DFT results

r²SCAN+rVV10 predicts that Y6AuTe2 (space group Pnma) has a bulk modulus of 63 GPa. In the lab, CuGaO2 (R-3m) shows a bulk modulus of 202 GPa (delafossite, powder). r2SCAN predicts that alpha-CuGaO2 has a bulk modulus of 175 GPa. r2SCAN gives Al6Fe5 (space group No. 71) a bulk modulus of 129 GPa. r2SCAN gives HfNiRh4Zn2 (space group No. 123) a bulk modulus of 205 GPa. r2SCAN gives Ca3Cu2Ge3 (space group No. 63) a bulk modulus of 64 GPa. r2SCAN predicts that NiZr4 (space group No. 139) has a bulk modulus of 105 GPa. r2SCAN gives BaO3 (space group Aea2) a bulk modulus of 54 GPa. r2SCAN predicts that Hf3Mn2Si3 (space group No. 63) has a bulk modulus of 136 GPa. r2SCAN predicts that BaCaSnZn (space group No. 216) has a bulk modulus of 32 GPa. r2SCAN gives Ba3In2Mg (space group No. 123) a bulk modulus of 22 GPa. r2SCAN gives YbGaGe (space group P63/mmc) a bulk modulus of 60 GPa. r2SCAN gives Cu2Zn7Zr3 (space group No. 166) a bulk modulus of 122 GPa. r2SCAN gives Al2Rh3Zn (space group No. 123) a bulk modulus of 209 GPa. r2SCAN predicts that Al4Fe3Pd (space group No. 10) has a bulk modulus of 132 GPa. r²SCAN+rVV10 predicts that Cd2SSe (space group No. 115) has a bulk modulus of 58 GPa. r2SCAN gives NiRhTaZn (space group No. 119) a bulk modulus of 223 GPa.